Simulation summary

With HISS, we obtain for Cd2HgTe3 (Cc) a theoretical min. direct gap of 1.273 eV.
With HISS, we obtain for a Ge5Si4C(11-20) slab (R3m) (thickness t = 7.6 Å) a theoretical min. direct gap of 0.429 eV.
Calculations on a free-standing 2D crystal of Sb2SSeTe (Cm) (2-layer-thick film) with rVV10 yield a theoretical min. direct gap of 0.331 eV.
Experiment gives AgCuIn2Se4 (alloy, I-42d) a band gap of 1.09 eV (film, 300 K, optical transmission). Calculations on the (100) surface of AgCuIn2Se4 (I-42m) (11.8 Å film) with HSEsol yield a theoretical min. direct gap of 0.974 eV.
With r2SCAN+D3(BJ), we obtain for a free-standing 2D crystal of SbSe2 (C2/m) (2-layer-thick film) a theoretical min. direct gap of 1.418 eV.
With HISS, we obtain for a Ga2AlNAs2(010) slab (Cm) (thickness t = 5.6 Å) a theoretical min. direct gap of 1.751 eV.
With hybrid DFT (HSE06), we obtain for the (001) surface of CsAuTe2Se (C2/c) (11.4 Å film) a theoretical min. direct gap of 1.687 eV.
Calculations on an Al2B2P3As(11-20) slab (P3m1) (thickness t = 3.5 Å) with hybrid DFT (HSE06) yield a theoretical min. direct gap of 1.971 eV.